Simulation summary

TiHfCN (#123) by PET-MAD-S 1.6 (machine-learned potential) => c<sub>44</sub> 144.6 GPa
intermetallic Ni<sub>3</sub>Cu<sub>3</sub>Sn<sub>2</sub> (#6) by SCAN => calculated band gap 0.00 eV
zinc aluminate spinel, -1.5% biaxial strain in the (001) plane by HSE06@PBE => calculated lowest direct band-gap energy E<sub>dir</sub> 5.806 eV
cuprous oxide (Cu<sub>2</sub>O) (#224), +0.8% biaxial strain in the (001) plane by PBEsol (remark: without LO-TO splitting) => ω<sub>max</sub>(Γ) 661 1/cm [experimental value: unstrained Cu2O (cuprite, Pn-3m): highest zone-centre phonon = 605 cm⁻¹ (single crystal, infrared reflectance with Kramers-Kronig transformation)]
beta-sodium disulfide, -1% uniaxial strain along [0001] by GW (G₀W₀@PBE) => calculated band gap 2.92 eV
lithium indium fluoride (LiInF<sub>4</sub>) (#166) by PBE+D3(BJ) => CBM effective mass 0.58 m0
ordered Mg<sub>0.375</sub>Cd<sub>0.125</sub>Zn<sub>0.5</sub>Se (#6) by HSE06@PBE => calculated lowest direct band-gap energy E<sub>dir</sub> 2.312 eV
Na2TaNbO6 (P4/mmm) by LDA => V/N 12.0 Å3/atom
HfZr2N3 (P-3m1), -1.2% uniaxial strain along [11-20] by PBEsol => density of states within about 0.4 eV of the Fermi energy 0.319 states/eV per atom, E<sub>strained</sub> − E<sub>unstrained</sub> 1.779 meV/atom, tension-positive uniaxial stress -4.065 GPa
ordered Sn<sub>0.25</sub>Si<sub>0.25</sub>Ge<sub>0.5</sub> (#160) by LAK (remark: doubtful: the gap is so narrow that the bands may be crossed or inverted) => calculated lowest direct band-gap energy E<sub>dir</sub> 0.088 eV
platinum nickel silicide (PtNi<sub>2</sub>Si<sub>6</sub>) (#164) by SCAN => density of states within about 0.2 eV of the Fermi energy 0.262 states/eV per atom
ordered Cd<sub>0.5</sub>Zn<sub>0.5</sub>Te (#160) by LDA (remark: without LO-TO splitting) => ω<sub>max</sub>(Γ) 182 1/cm
tin scandium tantalum oxide (Sn<sub>2</sub>ScTaO<sub>6</sub>) (#123) by PBEsol => calculated lowest direct band-gap energy E<sub>dir</sub> 1.554 eV
gallium antimonide (GaSb) (#119) by optB88-vdW => density of states within about 0.2 eV of the Fermi energy 0.427 states/eV per atom, mean magnitude of the group velocity on the Fermi surface 11.11 10⁵ m/s
Li3Fe3PdO8 (R-3m), +1.6% biaxial strain in the (0001) plane by AM05+U => net spin moment 1.00 Bohr magnetons per atom
SnSi<sub>2</sub>CGe<sub>2</sub> (#156), -1% uniaxial strain along [0001] by r²SCAN => E<sub>strained</sub> − E<sub>unstrained</sub> 1.307 meV/atom, tension-positive uniaxial stress -2.075 GPa